First-principles data

formula	space group	system	experiment	method	result
Ba2Sr2Co2Fe2O9	P4/mmm	-	-	r2SCAN meta-GGA	atomic volume 13.6 Å³ per atom
antifluorite potassium hexachloroplatinate	-	-	-	HSEsol	calculated band gap 3.23 eV
C14 ZrMn2	P63/mmc	-	-	BEEF-vdW	atomic volume 14.8 Å³ per atom
Mn₂TeO₆	P2₁/c, no. 14	element: Li	-	r²SCAN+U	average binding energy Eb of Li in the voids of the host lattice 2.72 eV per atom; mean lithium intercalation potential 2.72 V; volumetric swelling on lithium uptake 16.8 %; inserted Li per f.u. 2; ΔE vs. competing phases (Li-filled host) 75 meV per atom
CeRu₂Ag	P4/mmm, no. 123	-	-	DFT (PBE)	crystal density 10.44 g/cm3; signed distance to the hull of all other phases (positive above) 120 meV per atom; energy of cohesion 5.17 eV per atom; electronic density of states at the Fermi level N(EF) 0.96 per eV per atom
GdW₂BeB₅	P6₃/mmc, no. 194	-	-	r2SCAN meta-GGA	atomic volume 9.9 Å³ per atom
SmPd₂Sn	P6₃/mmc, no. 194	-	-	DFT (PBE)	E_f -0.85 eV per atom
Sr₂NbMoO₆	P2₁/c, no. 14	-	-	r²SCAN+U	atomic volume 13.1 Å³ per atom
ScPt5P	P4/mmm	-	-	r2SCAN meta-GGA	crystal density 16.06 g/cm3; signed distance to the hull of all other phases (positive above) -66 meV per atom; energy of cohesion 6.03 eV per atom; electronic density of states at the Fermi level N(EF) 0.17 per eV per atom
lithium metaborate	Aem2, no. 39	-	LiBO2 (P21/c): optical gap 7.56 eV (vacuum-UV transmission cutoff)	DD-r²SCANH	calculated band gap 10.00 eV
monoclinic double perovskite Sr₂CrSbO₆	C2/m, no. 12	-	-	spin-polarised G0W0 from r²SCAN (with PBEsol+U's spin-orbit coupling added)	energy separation between spin-up and spin-down conduction band minima from single-shot GW on r2SCAN with SOC 0.00 eV; r2SCAN+G0W0 band gap with SOC 3.43 eV; r2SCAN+G0W0+SOC separation between the conduction band edge and the lowest unoccupied d state 0.00 eV
Ra₂FeTaO₆	P4/mmm, no. 123	-	-	PBE+U	atomic volume 14.9 Å³ per atom